Computed values

| compound | symmetry | case | theory | remark | result | observed |
|---|---|---|---|---|---|---|
| AlInWO6 | P312 | +2% biaxial strain in the (10-10) plane | DFT (r2SCAN) | doubtful: two programs disagree under PBEsol | static dielectric constant ε0 35.8 | - |
| Mg5SeTe4 | I-4m2 | - | WC | - | calculated lowest direct bandgap 2.104 eV | - |
| Ba2CuNiGe6 | Amm2, orthorhombic | pressure: 2 GPa | MACE-MPA-0 (machine-learned potential) | - | V/N 20.8 A^3/atom | - |
| Ag2CaSnS4 | I-42m | - | DFT (PBEsol) | doubtful | mean electronic dielectric constant ε∞ 6.870; directionally averaged long-wavelength refractive index 2.621 | - |
| Y2ScCu2AgO6 | C2, monoclinic | - | DFT (r2SCAN) | - | max. Γ phonon freq. (computed cell) 661.5 cm-1; excess enthalpy over a mechanical mixture of C2/m Y2ScCu3O6 and C2/m Y2ScAg3O6 14.71 meV/atom | - |
| GdAuZn2Ga | I-4m2, tetragonal | - | DFT (r2SCAN) | - | formation energy from the elements -0.48 eV atom⁻¹ | - |
| RhAl2In | I-4m2, tetragonal | - | MACE-MPA-0 (machine-learned potential) | - | lowest optical phonon frequency at Γ (imaginary shown as negative) 66.23 cm-1 | - |
| CsAgAsCl6 | C2, monoclinic | uniaxial ε_[001] = +1%, ε⊥ = 0 | DFT (r2SCAN) | doubtful: the average over energy may be far from the value at the Fermi level itself, and can even change the other way | near-Fermi-level density of states (DOS, window half-width ≈ 0.2 eV) 0.582 states/eV per atom | - |
| Hf3Pd3CuAu2In3 | Imm2, orthorhombic | - | DFT-LDA | doubtful: it includes the strain energy of another functional's geometry | excess enthalpy over a mechanical mixture of F-43m HfPdCuIn and F-43m HfPdAuIn 5.149 meV/atom | - |
| ZnAl2SnN4 | I-4, tetragonal | - | DFT (PBEsol) | doubtful | lattice thermal conductivity κL along c at room temperature 50.19 W/mK | - |
| In3BiSb4O12 | P1 | - | DFT (r2SCAN) | - | formation energy from the elements -1.45 eV atom⁻¹ | - |
| Cu2CdTiSTe3 | Cm, monoclinic | - | DFT (PBEsol) | - | shear modulus (VRH average) 12.68 GPa; Young's modulus (Voigt–Reuss–Hill average) 35.54 GPa; Poisson's ratio from the Hill-averaged bulk and shear moduli 0.402; longitudinal sound speed in the polycrystalline material 3.677 km s⁻¹; aggregate shear-wave velocity VS 1.491 km s⁻¹ | - |
| ordered MoS0.5Se0.5Te | Pm, monoclinic | - | r2SCAN+rVV10 | - | near-Fermi-level density of states (DOS, window half-width ≈ 0.2 eV) 0.219 states/eV per atom | - |
| Au2In2Sb | P-3m1, trigonal | - | DFT (r2SCAN) | - | lattice constant a 4.465 Å; lattice constant c 6.982 Å; density ρ 10.27 g/cm3; mean NN distance 2.812 Å; distance from gold to the closest atom in its first coordination shell 2.769 Å; distance from Au to its farthest first-shell neighbor 2.981 Å | - |
| Ni5Sn | C2/m, monoclinic | - | DFT (r2SCAN) | - | density ρ 9.634 g/cm3; mean NN distance 2.508 Å; lattice constant a 4.418 Å; unit-cell parameter b 7.746 Å; lattice constant c 4.379 Å; β angle of the conventional unit cell 108.5 ° | - |
| CdHgZnSe3 | Imm2, orthorhombic | - | PET-OMAD-S (machine-learned potential) | - | lowest optical phonon frequency at Γ (imaginary shown as negative) 27.04 cm-1; lattice thermal conductivity (κxx + κyy + κzz)/3 at room temperature 1.302 W/mK; directionally averaged lattice thermal conductivity at room temperature without isotope scattering 1.314 W/mK | - |
| NbRuAs | F-43m, cubic | - | DFT (PBEsol) | - | bulk modulus K 203 GPa | - |
| ordered Y2Hf0.5Zr0.5N3 | C2/m, monoclinic | - | DFT (r2SCAN) | - | V/N 13.5 A^3/atom | - |
| discandium carbide (Sc2C) | P-3m1, trigonal | +0.5% (0001) biaxial strain | PET-OMat-S (machine-learned potential) | - | energy relative to the unstrained structure 0.612 meV/atom; mean biaxial stress (tension positive) 1.096 GPa | - |
| tungsten hexachloride (WCl6) | R-3, rhombohedral | pressure: 4 GPa | rev-vdW-DF2 | - | V/N 21.4 A^3/atom | WCl6 (R-3) at ambient pressure: volume 25.50 Å³/atom (diffraction) |
| C6H4ClNO2 | P1, triclinic | - | HSE06+D3(BJ) | - | calculated energy band gap 4.40 eV | - |
| Ru2GaAl | Fm-3m | - | DFT-LDA | - | near-Fermi-level density of states (DOS, window half-width ≈ 0.2 eV) 0.797 states/eV per atom; Fermi-surface average of vF 5.215 10⁵ m/s | - |
| InZn4Al2 | C2/m, monoclinic | - | hybrid DFT (HSE06) | - | calculated energy band gap 0.00 eV | - |
| ordered Hf0.5Ti0.5N | I41/amd, tetragonal | - | SOGGA | - | V/N 10.4 A^3/atom | - |
| RbTlO2 | R3m, rhombohedral | - | SOGGA | doubtful | directionally averaged hole effective mass (harmonic mean) 1.722 m_0 | - |
| Ba2Pb2P2O | I4/mmm | - | DFT (r2SCAN) | - | V/N 28.2 A^3/atom | - |
| Pb2AlTaO6 | Fm-3m, cubic | - | DFT (PBEsol) | - | C44 110.4 GPa; Poisson's ratio from the Hill-averaged bulk and shear moduli 0.279; longitudinal sound speed in the polycrystalline material 5.667 km s⁻¹; aggregate shear-wave velocity VS 3.140 km s⁻¹; θD^el 454.9 K | - |
| ZrPt8 | I4/mmm, tetragonal | - | DFT (r2SCAN) | - | lowest optical phonon frequency at Γ (imaginary shown as negative) 89.35 cm-1 | - |
| Ag2P2O7 | C2/m | +3.38% shear strain between [001] and [010] | HISS | - | calculated energy band gap 0.57 eV | - |
| Mn3Pt2 | P4/mmm, tetragonal | uniaxial [100] strain of +1% | DFT (r2SCAN) | not the ground state | net spin moment 2.58 μB per atom | - |
| Zr2Rh2BiSb | P-4m2 | - | vdW-DF3-opt1 | - | excess enthalpy over a mechanical mixture of F-43m ZrRhSb and F-43m ZrRhBi 2.088 meV/atom | - |
| V3SnN | Pm-3m, cubic | - | PET-MAD-S 1.6 (machine-learned potential) | - | bulk modulus K 199 GPa | - |